{"compound": "BaZrO3", "space_group": "I4/mcm, no. 140", "system": "(001) plane strained biaxially by +1.5%", "method": "r²SCAN", "remark": "doubtful", "average volume per atom [Å³ per atom]": 15.2, "expt.": "unstrained BaZrO3 (Pm-3m): volume 14.73 Å³/atom (diffraction)"}
{"compound": "LiYTe2", "space_group": "P4/mmm, no. 123", "method": "PBEsol", "min. optical phonon freq. at Γ (imag. as negative) [cm^-1]": 26.86}
{"compound": "TaV2C", "space_group": "Cmcm, no. 63", "method": "HSE06", "electronic density of states near the Fermi level (within about 0.2 eV) [states/eV per atom]": 0.255, "GH [GPa]": 176.8, "Hill-averaged Young's modulus [GPa]": 439.0, "polycrystalline Poisson's ratio ν (Hill average)": 0.242, "longitudinal sound velocity vl (polycrystalline) [km/s]": 7.028, "polycrystalline transverse sound velocity [km/s]": 4.101}
{"compound": "Sr2TlTaO6", "space_group": "Fm-3m, no. 225", "method": "HSEsol", "average volume per atom [Å³ per atom]": 13.9}
{"compound": "PbLa2TiO6", "space_group": "P21/c, no. 14", "method": "PBEsol", "me* [m_0]": 0.76}
{"compound": "V2Mn3Al", "space_group": "Cmmm, no. 65", "system": "under uniaxial strain of -0.8% in the [100] direction", "method": "PBEsol", "remark": "doubtful; without LO-TO splitting", "highest optical phonon frequency at Γ [cm^-1]": 441}
{"compound": "MgCd2HgTe4", "space_group": "Pm, no. 6", "method": "PET-OMat-S (machine-learned potential)", "GH [GPa]": 12.41, "Hill-averaged Young's modulus [GPa]": 33.25, "polycrystalline Poisson's ratio ν (Hill average)": 0.339, "longitudinal sound velocity vl (polycrystalline) [km/s]": 3.037, "polycrystalline transverse sound velocity [km/s]": 1.498, "elastic-constant Debye temperature TD [K]": 151.6}
{"compound": "AlSbSiS", "space_group": "P3m1", "method": "r2SCAN+D3(BJ)", "average volume per atom [Å³ per atom]": 25.4}
{"compound": "Hf3Zn2In", "space_group": "P4/mmm, no. 123", "method": "r²SCAN", "average volume per atom [Å³ per atom]": 18.9}
{"compound": "RuCu8", "space_group": "I4/mmm, no. 139", "system": "at p = 9 GPa", "method": "HISS", "electronic density of states near the Fermi level (within about 0.2 eV) [states/eV per atom]": 0.270}
{"compound": "Ag3SbO4", "space_group": "P-43n, no. 218", "method": "MACE-MPA-0 (machine-learned potential)", "GH [GPa]": 8.38, "Hill-averaged Young's modulus [GPa]": 24.21, "C11 [GPa]": 93.82, "C12 [GPa]": 61.60, "C44 [GPa]": 5.24, "maximum zone-centre vibrational frequency of the computational cell [cm^-1]": 599.9}
{"compound": "ZrVCu2Ge4", "space_group": "P4mm, no. 99", "method": "r²SCAN", "electronic density of states near the Fermi level (within about 0.2 eV) [states/eV per atom]": 0.243}